* cubic SrF2 (space group Fm-3m): DFT (PBEsol) lowest q = 0 optical phonon frequency ν_opt (minus sign if imaginary) 216.6 1/cm, relative permittivity ε_r (electronic contribution, averaged over directions) 2.280, orientationally averaged refractive index in the long-wavelength limit 1.510, birefringence (n_e − n_o) 0.000 [experiment: electronic permittivity = 2.07 (fluorite, 80 K), refractive index = 1.4371 (at 632.8 nm)]
* CSi₇ (space group #160): DFT (r2SCAN) lowest q = 0 optical phonon frequency ν_opt (minus sign if imaginary) 99.28 1/cm
* ordered Si₀.₅Ge₀.₅ (space group #156), under uniaxial strain of -1.5% in the [11̄00] direction, other dimensions fixed: GFN1-xTB (tight binding) lowest q = 0 optical phonon frequency ν_opt (minus sign if imaginary) 48.83 1/cm
* CdHgSTe (space group P3m1): DFT (r2SCAN) lowest q = 0 optical phonon frequency ν_opt (minus sign if imaginary) 20.13 1/cm
* ordered Sn₀.₁Ge₀.₂Si₀.₇ (space group #160): PET-OMat-S (machine-learned potential) lowest q = 0 optical phonon frequency ν_opt (minus sign if imaginary) 49.85 1/cm
* boron nitride (space group #187), under uniaxial strain of +3% in the [112̄0] direction, other dimensions fixed: DFT (LDA) lowest q = 0 optical phonon frequency ν_opt (minus sign if imaginary) 59.88 1/cm
* Ruddlesden-Popper barium orthoplumbate (space group #139): DFT (PBEsol) lowest q = 0 optical phonon frequency ν_opt (minus sign if imaginary) 68.91 1/cm, relative permittivity ε_r (electronic contribution, averaged over directions) 5.138, orientationally averaged refractive index in the long-wavelength limit 2.267
* Ca₂SO (space group #123): SevenNet-0 (machine-learned potential) lowest q = 0 optical phonon frequency ν_opt (minus sign if imaginary) -115.2 1/cm
* Ti₂PbMgO₆ (space group #107): DFT (PBE) lowest q = 0 optical phonon frequency ν_opt (minus sign if imaginary) -52.15 1/cm, relative permittivity ε_r (electronic contribution, averaged over directions) 4.995, orientationally averaged refractive index in the long-wavelength limit 2.235, birefringence (n_e − n_o) -0.038
* SnHfSr₂O₆ (space group #12): SevenNet-0+D3(BJ) (machine-learned potential) lowest q = 0 optical phonon frequency ν_opt (minus sign if imaginary) 66.87 1/cm
* CdCa₂Sb (space group #38): DFT (LDA) lowest q = 0 optical phonon frequency ν_opt (minus sign if imaginary) 69.11 1/cm
* HfSe2 (space group P21/c): DFT (PBE) lowest q = 0 optical phonon frequency ν_opt (minus sign if imaginary) 47.67 1/cm
* ordered Ge₀.₂₅Si₀.₇₅ (space group #160): MACE-MPA-0 (machine-learned potential) lowest q = 0 optical phonon frequency ν_opt (minus sign if imaginary) 104.2 1/cm
* 4H-ZnS (space group P63mc), -1.6% biaxial strain in the (0001) plane: PET-OMat-S+D3(BJ) (machine-learned potential) lowest q = 0 optical phonon frequency ν_opt (minus sign if imaginary) 54.74 1/cm
* Co₃Ru (space group #221): MACE-MPA-0 (machine-learned potential) lowest q = 0 optical phonon frequency ν_opt (minus sign if imaginary) 134.5 1/cm
* ThC₁₂ (space group #225): DFT (PBEsol) lowest q = 0 optical phonon frequency ν_opt (minus sign if imaginary) -679.4 1/cm
* ordered In₀.₅Al₀.₅P₀.₅As₀.₅ (space group #25), +4.5% [100]/[001] shear strain: DFT (PBEsol) lowest q = 0 optical phonon frequency ν_opt (minus sign if imaginary) 76.50 1/cm
* Al3PAs2 (space group P3m1): DFT (PBE) lowest q = 0 optical phonon frequency ν_opt (minus sign if imaginary) 68.33 1/cm, relative permittivity ε_r (electronic contribution, averaged over directions) 9.035, orientationally averaged refractive index in the long-wavelength limit 3.006, birefringence (n_e − n_o) -0.003
* In2AsSb (space group P-4m2): DFT (LDA) lowest q = 0 optical phonon frequency ν_opt (minus sign if imaginary) 44.55 1/cm
* molybdenum diselenide, sheet, in-plane strain: -0.5%, biaxial: RPBE lowest q = 0 optical phonon frequency ν_opt (minus sign if imaginary) 153.5 1/cm
* AlCoRuTa (space group #99), (001) plane strained biaxially by +1.5%: DFT (PBE) lowest q = 0 optical phonon frequency ν_opt (minus sign if imaginary) 130.4 1/cm
* AlB2-type lutetium diboride: CHGNet 0.3.0 (machine-learned potential) lowest q = 0 optical phonon frequency ν_opt (minus sign if imaginary) 269.5 1/cm
* BiY₂O₂ (space group #139), (001) plane strained biaxially by -0.75%: DFT (LDA) lowest q = 0 optical phonon frequency ν_opt (minus sign if imaginary) 66.36 1/cm
* TaWS4, sheet, +1.5% biaxial strain in its plane: PET-MAD-S 1.6 (machine-learned potential) lowest q = 0 optical phonon frequency ν_opt (minus sign if imaginary) 109.5 1/cm
* zinc-blende MnN (space group F-43m), +2% biaxial strain in the (110) plane, other dimensions held: DFT (r2SCAN) lowest q = 0 optical phonon frequency ν_opt (minus sign if imaginary) 488.2 1/cm
* ZnCdMgS₃ (space group #156): DFT (PBE) lowest q = 0 optical phonon frequency ν_opt (minus sign if imaginary) 48.93 1/cm, relative permittivity ε_r (electronic contribution, averaged over directions) 5.326, orientationally averaged refractive index in the long-wavelength limit 2.308
* InAu₄P (space group #216): MACE-MPA-0 (machine-learned potential) lowest q = 0 optical phonon frequency ν_opt (minus sign if imaginary) -109.1 1/cm
* InBPSb (space group #160): DFT (r2SCAN) lowest q = 0 optical phonon frequency ν_opt (minus sign if imaginary) 68.28 1/cm
* hexagonal-diamond germanium (space group #194), +3% [11̄00]/[0001] shear strain: PET-OMAD-S (machine-learned potential) lowest q = 0 optical phonon frequency ν_opt (minus sign if imaginary) 54.90 1/cm
* fluorite-type cobalt disilicide (space group #225): DFT (r2SCAN) lowest q = 0 optical phonon frequency ν_opt (minus sign if imaginary) 339.7 1/cm
* Ge₂Si (space group #44), at 4 GPa: DFT (LDA) lowest q = 0 optical phonon frequency ν_opt (minus sign if imaginary) 85.73 1/cm
* Ge₂HfNbO₆ (space group #123): MACE-MPA-0 (machine-learned potential) lowest q = 0 optical phonon frequency ν_opt (minus sign if imaginary) -295.3 1/cm